YInSc3AlN6 in Cm; PBEsol; m_h* (harmonic average over directions) 0.587 m_0; Y₂Sc₃AlN₆–In₂Sc₃AlN₆ mixing energy (Cm endmembers as reference) -5.279 meV atom⁻¹
tantalum niobium carbide (TaNbC₂), (10-10) film, ~8 Å thick, outermost C replaced by Si; PBEsol; mean density of states in a window of roughly ±0.2 eV centred on E_F 0.764 states/eV per atom
intermetallic W₃Mo in R3̄m, (0001) slab, 3.7 Å thin film; PBE; mean density of states in a window of roughly ±0.2 eV centred on E_F 1.048 states/eV per atom
2H-LaBr2 in P63/mmc, sheet, 2 layers; PBE+D3(BJ); mean density of states in a window of roughly ±0.2 eV centred on E_F 1.472 states/eV per atom
scandium copper telluride (ScCuTe₂) in P3m1, (112̄0) slab, 8.5 Å thin film; PBE; surface energy 0.36 J/m^2
intermetallic Pt₃Au in C2/c, (001) slab, 6.9 Å thin film; PBE (remark: doubtful); mean density of states in a window of roughly ±0.2 eV centred on E_F 1.546 states/eV per atom
Ga₅PAs₄ in Cm, In incorporated on the Ga sublattice (In(Ga)) (site 3 of 5), 1 in every 15 substituted; PBE; theoretical widest band gap in the vicinity of the Fermi level 0.608 eV; theoretical electronic gap between occupied and empty levels 0.608 eV; vs lab value: undoped Ga5PAs4 (alloy, F-43m): band gap 1.62 eV (300 K)
hafnium zirconium titanium oxide (Hf₂ZrTiO₈) in I4̄, neutral H interstitial (Hᵢ), 24-atom cell, chemical potentials of the pure elements; LDA (remark: doubtful: it includes the strain energy of another functional's geometry); E_f 1.62 eV